DFT results

GGA-PBEsol run on KBr [Pm-3m], at 2 GPa finished: mean electronic relative permittivity = 3.109, long-wavelength refractive index (mean over directions) = 1.763, birefringence (extraordinary less ordinary index) = 0.000 [measured: KBr (Fm-3m) at ambient pressure: refractive index = 1.56 (at 632 nm); KBr (NaCl structure, Fm-3m) at ambient pressure: electronic permittivity = 2.33 (square of refractive index)]
GGA-PBEsol run on cubic InP [F-43m, no. 216] (remark: doubtful) finished: mean electronic relative permittivity = 12.13, long-wavelength refractive index (mean over directions) = 3.483 [measured: electronic permittivity = 9.6 (300 K), refractive index = 3.05 (at 10000 nm)]
LDA run on cubic SrTiO3, (001)-plane biaxial strain: +0.8% finished: mean electronic relative permittivity = 6.409 [measured: unstrained SrTiO3 (perovskite, Pm-3m): electronic permittivity = 5.2]
GGA-PBE run on KBiTe2 [R-3m, no. 166] (remark: doubtful) finished: mean electronic relative permittivity = 11.51, long-wavelength refractive index (mean over directions) = 3.393
GGA-PBE run on Al4As3Sb [Pmm2], -2.4% biaxial strain in the (100) plane (remark: doubtful) finished: mean electronic relative permittivity = 10.29
LDA run on w-BN [P63mc, no. 186] finished: mean electronic relative permittivity = 4.593, long-wavelength refractive index (mean over directions) = 2.143, birefringence (extraordinary less ordinary index) = 0.037 [measured: BN (hexagonal layered (hBN), P63/mmc): size of the birefringence = 0.9 (single crystal, at 250 nm, optically negative, imaging spectroscopic ellipsometry); BN (phase not stated): electronic permittivity = 4.5 (optical dielectric constant), refractive index = 2.117 (at 589 nm, cation coordination 4, mean if anisotropic)]
PBE+D3(BJ) run on InBNAs [P-6m2, no. 187] (remark: doubtful) finished: mean electronic relative permittivity = 12.38, long-wavelength refractive index (mean over directions) = 3.518
GGA-PBEsol run on vacancy-ordered double perovskite Rb2SnCl6, +3% uniaxial deformation along [110], cell otherwise fixed finished: mean electronic relative permittivity = 2.890, long-wavelength refractive index (mean over directions) = 1.700 [measured: unstrained Rb2SnCl6 (Fm-3m): refractive index = 1.665 (powder, at 589 nm, grain immersion in white light)]
PBE+D3(BJ) run on HfTiN2Cl2 [Pmm2] (remark: doubtful) finished: mean electronic relative permittivity = 6.873, long-wavelength refractive index (mean over directions) = 2.622
GGA-PBEsol run on KSr2AsI2 [P-6m2, no. 187], lattice parameters set to RbSr2AsI2 values (remark: doubtful) finished: mean electronic relative permittivity = 5.206, long-wavelength refractive index (mean over directions) = 2.282
GGA-PBEsol run on MgInSe2I [P2/m, no. 10] (remark: doubtful) finished: mean electronic relative permittivity = 8.037, long-wavelength refractive index (mean over directions) = 2.835
GGA-PBE run on BAlAs2 [P-4m2, no. 115] (remark: doubtful) finished: mean electronic relative permittivity = 11.50
GGA-PBEsol run on Ti4PdPt3Ge4 [P-43m, no. 215] (remark: doubtful) finished: mean electronic relative permittivity = 19.71, long-wavelength refractive index (mean over directions) = 4.439
r²SCAN run on ZrSn3S8 [R-3m] (remark: doubtful) finished: mean electronic relative permittivity = 7.132, long-wavelength refractive index (mean over directions) = 2.671
GGA-PBEsol run on YGaN2 [P3m1, no. 156] (remark: doubtful) finished: mean electronic relative permittivity = 7.347
LDA run on B3 AlSb finished: mean electronic relative permittivity = 11.77, long-wavelength refractive index (mean over directions) = 3.431, birefringence (extraordinary less ordinary index) = 0.000 [measured: electronic permittivity = 10.2 (optical dielectric constant), refractive index = 3.4 (approximate)]
GGA-PBE run on Mg4SnN4 [P-43m, no. 215] (remark: doubtful) finished: mean electronic relative permittivity = 8.135, long-wavelength refractive index (mean over directions) = 2.852
GGA-PBE run on HfPbO4 [P-4m2], on the lattice of HfZrO4 (remark: doubtful) finished: mean electronic relative permittivity = 6.753
PBE+D3 run on CdCl2 [Fm-3m, no. 225] finished: mean electronic relative permittivity = 4.374, long-wavelength refractive index (mean over directions) = 2.091, birefringence (extraordinary less ordinary index) = 0.000 [measured: CdCl2 (R-3m): refractive index = 1.85 (at 589 nm, middle principal value)]
GGA-PBEsol run on BaSnS2 [R-3m, no. 166] (remark: doubtful) finished: mean electronic relative permittivity = 8.549, long-wavelength refractive index (mean over directions) = 2.924
GGA-PBE run on wurtzite CuI [P63mc], +3% uniaxial strain along [0001] (remark: doubtful) finished: mean electronic relative permittivity = 6.190, long-wavelength refractive index (mean over directions) = 2.488 [measured: unstrained CuI (marshite, F-43m): refractive index = 2.346 (at 589 nm, natural crystal); unstrained CuI (zincblende, F-43m): electronic permittivity = 5.5]
GGA-PBE run on ScIn2GaN4 [P3m1, no. 156], pressurized to 10 GPa (remark: doubtful) finished: mean electronic relative permittivity = 7.032, long-wavelength refractive index (mean over directions) = 2.652
r²SCAN run on ordered Hf0.5Zr0.5S2 [P-4m2, no. 115] (remark: doubtful) finished: mean electronic relative permittivity = 10.83
GGA-PBEsol run on defect chalcopyrite HgGa2Se4, uniaxial strain ε = -0.75% along [001] (remark: doubtful) finished: mean electronic relative permittivity = 9.052, long-wavelength refractive index (mean over directions) = 3.009